When MgZn4O5 (R3m, No. 160) (-2% biaxial strain in the (10-10) plane) is calculated with GGA-PBEsol, the hole conductivity effective mass (directional harmonic mean) is 0.528 m_e, the E(ε) − E(0) is 5.742 meV per atom and the average of the two in-plane principal stresses (tension taken as positive) is -3.692 GPa.
When Ta2Nb3P5 (Immm) is calculated with GGA-PBEsol, the volume is 16 Å³ per atom.
When Ga6AlN7 (C2/m, No. 12) (-0.5% biaxial strain in the (100) plane) is calculated with r2SCAN meta-GGA (remark: doubtful), the hole conductivity effective mass (directional harmonic mean) is 0.713 m_e.
We ran GGA-PBE on Ti4CN3 (C2/m, No. 12) and found that its density of states within about 0.2 eV of the Fermi energy is 0.380 states/eV per atom.
When AuGaAl (F-43m) is calculated with r2SCAN meta-GGA, the K_0 is 111 GPa.
We ran SevenNet-0 (machine-learned potential) on Mn6SnGeC2 (P4/mmm, No. 123) (+1% uniaxial strain along [001]) and found that its E(ε) − E(0) is 0.724 meV per atom and its uniaxial stress (tension positive) is 2.027 GPa.
We ran GGA-PBE on Ga2S2Te (I41md, No. 109) and found that its formation energy per atom is -0.6 eV per atom.
We ran PBE0@PBE on Sn2Ge3SiN8 (C2) and found that its theoretical E_gap is 3.1 eV.
When Sc3InAl2N6 (P4mm, No. 99) (+1.6% biaxial strain in the (001) plane) is calculated with PET-MAD-S 1.6 (machine-learned potential), the volume is 11 Å³ per atom.
We ran GGA-PBE on Mn3GaN (Pm-3m, No. 221) (+3.6% shear strain between [110] and [001]) and found that its average distance from each atom to its closest neighbor is 2.036 Å, its shortest bond length from Mn to its first coordination sphere is 1.886 Å and its maximum distance from Mn to its first-shell neighbors is 1.887 Å.
When FePtPdNi (Pmmm) (-0.75% biaxial strain in the (010) plane) is calculated with PET-OMat-S (machine-learned potential), the E(ε) − E(0) is 1.104 meV per atom and the average of the two in-plane principal stresses (tension taken as positive) is -1.730 GPa.
We ran GGA-PBE on Sb (R-3m, No. 166) (started as P21/m) (remark: doubtful) and found that its density of states within about 0.4 eV of the Fermi energy is 0.424 states/eV per atom.
When MgCd4S4Se (I-4m2) is calculated with DFT-LDA, the theoretical direct band gap is 1.056 eV.
When CoMo (R-3m, No. 166) is calculated with SCAN (remark: not the ground state), the magnetization M is 0.8 μB/atom.
When a 2D sheet of MnI2 is calculated with GGA-PBE (remark: doubtful), the conduction-band effective mass is 0.94 m_e.
We ran HSE06 hybrid DFT on a 2D sheet of InTe (on the lattice of InSe) and found that its theoretical direct band gap is 2.542 eV.
When TaCr5N6 (P-6m2, No. 187) (at 6 GPa) is calculated with SCAN, the density of states within about 0.4 eV of the Fermi energy is 0.647 states/eV per atom.
We ran PET-MAD-S 1.6 (machine-learned potential) on CuAlMo2Se8 (P2, No. 3) (remark: without LO-TO splitting) and found that its highest optical phonon frequency at Γ is 325 1/cm.
When Sn2GeSe6 (P-31m, No. 162) (+1.2% biaxial strain in the (0001) plane) is calculated with r2SCAN0, the theoretical E_gap is 1.9 eV.
We ran RPBE on Ga2NP (P3m1, No. 156) and found that its volume is 17 Å³ per atom.
When BaSrHf2O6 (P4/mmm) (+1.6% biaxial strain in the (001) plane) is calculated with r2SCAN meta-GGA, the E(ε) − E(0) is 8.192 meV per atom and the average of the two in-plane principal stresses (tension taken as positive) is 5.981 GPa.
We ran PBE+D3(BJ) on NbReS2Te2 (P-6m2, No. 187) and found that its volume is 20 Å³ per atom.
We ran PBE0@PBE on a 2D sheet of AsSbSTe2 and found that its electron affinity is 3.8 eV.
We ran optB88-vdW on Hf4Se7Te (Cm, No. 8) and found that its lowest optical-branch frequency at the BZ center (negative for an imaginary mode) is 58.25 1/cm.
In the lab, CsI (Pm-3m) shows a band gap of 6.14 eV (at 9 K, by three-photon spectroscopy, on a single crystal). When CsCl-type CsI (Pm-3m) (at 4 GPa) is calculated with SCAN, the theoretical direct band gap is 4.329 eV.
When H2Sb2HfO6 (P-3m1, No. 164) is calculated with MACE-MPA-0+D3(BJ) (machine-learned potential), the lowest optical-branch frequency at the BZ center (negative for an imaginary mode) is -86.18 1/cm.
We ran GGA-PBEsol on B2NAs (Pm, No. 6) and found that its density of states within about 0.4 eV of the Fermi energy is 0.138 states/eV per atom.
We ran PET-OMat-S (machine-learned potential) on SnGeC14 (P-42m, No. 111) and found that its elastic stiffness c44 is 273.7 GPa.
When Ag3Cu3Sn2 (P-6m2, No. 187) (-2.4% uniaxial strain along [1-100]) is calculated with r2SCAN meta-GGA, the density of states within about 0.2 eV of the Fermi energy is 0.257 states/eV per atom, the E(ε) − E(0) is 2.838 meV per atom and the uniaxial stress (tension positive) is -2.062 GPa.
In experiments on unstrained TiAu2 (I4/mmm), the volume is 16.74 Å³/atom (diffraction). When TiAu2 (I4/mmm) (+1.6% biaxial strain in the (001) plane) is calculated with GGA-PBE, the volume is 18 Å³ per atom.
When HgZnS2 (P3m1, No. 156) (at 2 GPa) is calculated with DFT-LDA, the volume is 21 Å³ per atom.
When Nb2TiVS8 (Cm, No. 8) is calculated with GGA-PBEsol, the magnetization M is 0.1 μB/atom.